First-principles data

Compound & Symmetry & System & experiment & Method & Remark & Result \\
\hline
YHfZr2N & P4/mmm & - & - & PET-MAD-S 1.6 (machine-learned potential) & - & c44 75.69 GPa; ν_H 0.270; longitudinal wave speed c_L in a polycrystal 4.869 km s⁻¹; shear sound speed (polycrystalline) 2.733 km s⁻¹; Debye temperature from elastic wave velocities 334.7 K \\
SrSnP₂O₈ & P-3 & - & - & SevenNet-l3i5 (machine-learned potential) & - & enthalpy of formation -2.33 eV per atom \\
BaAs₂B₂O₇ & R32 & - & - & DFT-PBEsol & - & atomic volume 12.7 Å³ per atom \\
rhombohedral barium titanium oxide & - & -2.4% [1-100] uniaxial strain & unstrained BaTiO3 (P4mm): smallest direct gap 3.05 eV (298 K, optical absorption) & ωB97X & - & theoretical smallest valence-to-conduction band gap at the same k-point 8.967 eV \\
rock-salt InAs & Fm-3m & +2% biaxial strain in the (001) plane & unstrained InAs (F-43m): volume 27.79 Å³/atom (diffraction) & PET-OMat-S (machine-learned potential) & - & atomic volume 24.5 Å³ per atom \\
Si₃C & Imm2 & ε_biax = -4.5% in the (001) plane & - & Tersoff (force field) & - & lowest zone-center optical phonon frequency (negative if imaginary) 160.6 cm-1 \\
Pt₂Si₂SO₅ & Cm & - & - & rVV10 & - & maximum zone-centre vibrational frequency of the computational cell 832.7 cm-1 \\
Zr₂AgAl & P4/mmm & +1.5% [110] uniaxial strain & - & EAM (force field) & - & lowest zone-center optical phonon frequency (negative if imaginary) 77.28 cm-1 \\
Co4FeNi3 & Im-3m & - & - & DFT-PBEsol & - & enthalpy of formation 0.12 eV per atom \\
Pb6S5Te & C2/m & - & - & rev-vdW-DF2 & doubtful & conduction-band effective mass 0.15 m_e \\
RbCdInI₆ & P312 & - & - & PBEsol0+SOC & - & theoretical smallest valence-to-conduction band gap at the same k-point 3.008 eV \\
BaCaAgBi & F-43m & - & - & MACE-MPA-0 (machine-learned potential) & - & atomic volume 33.7 Å³ per atom \\
BaYLiAg & I4/mmm & - & - & hybrid DFT (HSE06) & - & theoretical bandgap 0.00 eV \\
ordered In₂S₀.₅Se₀.₅ & C2/m & ε_biax = +2% in the (001) plane & - & AM05 & - & density of states within about 0.2 eV of the Fermi energy 0.293 states/eV per atom \\
silver(I) sulfide (Ag₂S) & C2/m & - & - & rVV10 & doubtful & a 8.106 angstrom; cell parameter along the b axis 4.320 angstrom; cell length c 7.009 angstrom \\
lead(II) telluride (PbTe) & P4₂/mnm & constrained to the HgTe lattice & unstrained PbTe (phase not stated): band gap 0.3 eV (300 K, direct, at L point) & TASK & - & theoretical bandgap 0.00 eV \\